At the HSE06@PBE level, In2AlGaN4 [Pm] shows a calculated largest E_g near the Fermi energy of 2.133 eV and a calculated ε(lowest unoccupied) − ε(highest occupied) of 2.133 eV.

According to DFT (PBEsol), Ga2AlAs2Sb [Imm2] has a hole conductivity effective mass (directional harmonic mean) of 0.089 m_e, a Hill-averaged shear modulus G_H of 36.65 GPa, a polycrystalline Young's modulus (Hill) of 92.10 GPa, a Voigt-Reuss-Hill Poisson ratio ν_VRH of 0.257 and an empirical-model Hv of 5.534 GPa.

At the HSE06 hybrid DFT level, a neutral Al vacancy in AlSb [F-43m] (32-atom cell) (remark: doubtful) shows a net magnetic moment of the simulation cell (spin only) of 3 μ_B.

According to DFT-LDA, LaGa2 [P6/mmm] has an average DOS within approximately ±0.4 eV of the Fermi level of 0.542 states/eV per atom.

At the HSE06+D3(BJ) level, the (11-20) surface of InGa2As2Sb [P3m1] (4.3 Å film) shows a calculated smallest direct gap of 2.206 eV.

At the r2SCAN meta-GGA level, the point defect P_N in TaMoN [P4/nmm] (1 in 8) shows a ΔE_sub of 3.60 eV.

At the PBE0@PBE level, the (11-20) surface of Ga3AlAs4 [P3m1] (8.1 Å film) shows a calculated bandgap energy of 2.68 eV. Experiment gives Ga0.75Al0.25As (alloy, F-43m) a band gap of 1.81 eV (film, 300 K, direct, reflectivity).

At the DFT (PBEsol) level, the point defect B_Si (site 1 of 2) in SnSi2Ge3 [Pmn2_1] (1 in 8) (remark: doubtful) shows a ΔE_sub of 0.79 eV.

According to WC, a (0001) film of Ag (about 7 Å thick, with Au for the outermost Ag) has an average DOS within approximately ±0.2 eV of the Fermi level of 0.304 states/eV per atom.

According to r2SCAN meta-GGA, InBN2 [Cm] has an average distance between In and its 4 nearest neighbours of 2.161 Å.

At the PW91 level, Zr3Ru3V2Si [P-6] shows an average DOS within approximately ±0.4 eV of the Fermi level of 0.948 states/eV per atom.

According to DFT (PBE), the (001) surface of WIrO4 [P2_1/c] (10.4 Å film) has a surface formation energy of 0.74 J/m².

At the EAM (force field) level, PtFeCo5Ni [Immm] shows a volume per atom of 11.3 Å^3/atom.

According to SevenNet-0+D3(BJ) (machine-learned potential), Bi2Sb2S3Te3 [Cm] has a volume per atom of 28.1 Å^3/atom.

At the PBE0@PBE level, the (0001) surface of α-quartz SiO2 [P3_221] (9.1 Å film) shows an ionization potential (IP) of 10.16 eV. Measurements on SiO2 (amorphous) find an ionisation energy of 9.4 eV.

According to DFT (PBE), the point defect Sb_Nb in Nb2CN [P-6m2] (25% Sb) has an average DOS within approximately ±0.4 eV of the Fermi level of 0.442 states/eV per atom.

At the DFT (PBEsol) level, the point defect V_Zn[0] in ZnCdSe2 [R3m] (28-atom cell) (remark: doubtful) shows a net magnetic moment of the simulation cell (spin only) of 0.255 μ_B and a maximum atom-resolved spin moment of 0.025 μ_B.

At the PET-MAD-S 1.6+D3(BJ) (machine-learned potential) level, the (110) surface of cubic ZnTe (15.3 Å film) shows a surface formation energy of 0.49 J/m². In the lab, the (110) surface of ZnTe (F-43m) shows a surface energy of 0.56 J/m² ((110) face, fracture energy, fracture experiments).

According to DFT (PBEsol), CuAlSnO4 [Imma] has an E_f of -1.73 eV per atom.

At the DFT (PBE) level, the (010) surface of MoW5 [Cmmm] (6.7 Å film) shows an average DOS within approximately ±0.2 eV of the Fermi level of 0.882 states/eV per atom.

At the DFT (PBEsol) level, the (110) surface of fct CoPt (9.4 Å film) shows a magnetic moment per atom of 1.14 μ_B/atom.

At the DFT (PBE) level, the (111) surface of L12 PtAu3 [Pm-3m] (4.7 Å film) shows a vacuum work function of 5.40 eV.

According to PBE+D3(BJ), Sr3GaN3 [P6_3/m] has a volume per atom of 19.0 Å^3/atom. Experimentally, it has a volume of 19.25 Å³/atom (235 K, diffraction).

According to AM05, the (11-20) surface of CdHgTe2 [P3m1] (6.9 Å film) has an electron affinity (EA) of 3.44 eV.